{"formula": "anatase (titanium(IV) oxide)", "xc": "rVV10", "volume per atom [Å3/atom]": 11.8, "lab value": "volume 12.01 Å³/atom (diffraction)"}
{"formula": "goslarite (ZnSO4·7H2O)", "xc": "r2SCAN+rVV10", "lattice parameter a [Å]": 6.661, "cell parameter along the b axis [Å]": 11.720, "length of lattice vector c [Å]": 11.847}
{"formula": "hexagonal LaBr3", "sg": "P63/m", "xc": "PBE0", "computed direct gap E_g^dir [eV]": 5.38, "lab value": "band gap 5.9 eV"}
{"formula": "molybdenum boron carbide", "sg": "Cmcm", "xc": "r2SCAN+D4", "speed of sound for longitudinal waves [km/s]": 8.36, "v_T [km/s]": 4.81, "Debye temperature T_D [K]": 730, "lab value": "Debye temperature 529 K (complex orthorhombic, calorimetric, nominal composition)"}
{"formula": "ErAu2", "sg": "I4/mmm", "xc": "vdW-DF3-opt2", "lattice parameter a [Å]": 3.676, "length of lattice vector c [Å]": 8.932, "lab value": "a = 3.665, c = 8.932 Å (CaC2 type)"}
{"formula": "orthorhombic perovskite sodium magnesium trifluoride", "xc": "r2SCAN+D4", "heat of formation [eV/atom]": -3.54, "lab value": "formation enthalpy -1716 kJ/mol (298 K)"}
{"formula": "CaCu5-type lanthanum pentanickel", "xc": "BLYP", "spin magnetic moment μ_S on the nickel atom [μB]": 0.36}
{"formula": "B2 CoHf", "sg": "Pm-3m", "xc": "PBE+D3", "volume per atom [Å3/atom]": 15.4, "lab value": "volume 15.84 Å³/atom (diffraction)"}
{"formula": "alpha-hexaboron monoxide", "xc": "DFT-PBE", "heat of formation [eV/atom]": -0.70}
{"formula": "K2Mg(CO3)2", "sg": "R-3m", "xc": "SCAN", "polycrystalline shear modulus G [GPa]": 20.3, "polycrystalline elastic modulus E [GPa]": 55.4, "ν (polycrystalline)": 0.366, "single-crystal elastic constant C11 [GPa]": 191, "single-crystal elastic constant C12 [GPa]": 56.1, "single-crystal elastic constant C13 [GPa]": 35.5}
{"formula": "calcite-type vanadium(III) borate", "xc": "r2SCAN0", "spin magnetic moment μ_S on the vanadium atom [μB]": 1.61}
{"formula": "platinum(IV) selenide", "sg": "P-3m1", "case": "r2SCAN-optimized structure", "xc": "B3LYP", "remark": "it relaxed far from the starting structure", "computed direct gap E_g^dir [eV]": 1.61}
{"formula": "cohenite (triiron carbide)", "xc": "MS2", "spin magnetic moment μ_S on the iron atom [μB]": 2.25}
{"formula": "Ag5CsTe3", "sg": "P4_2/mnm", "case": "at the r2SCAN+rVV10 geometry", "xc": "r2SCAN0", "computed direct gap E_g^dir [eV]": 1.33}
{"formula": "Ba2CuO6Te", "sg": "C2/m", "xc": "vdW-DF3-opt2", "volume per atom [Å3/atom]": 14.3, "lab value": "Ba2CuO6Te (I4/m): volume 13.50 Å³/atom (diffraction)"}
{"formula": "Zn3P2S8", "sg": "P-4n2", "xc": "rVV10", "lattice parameter a [Å]": 7.810, "length of lattice vector c [Å]": 9.255, "lab value": "a = 7.823, c = 9.053 Å (diffraction)"}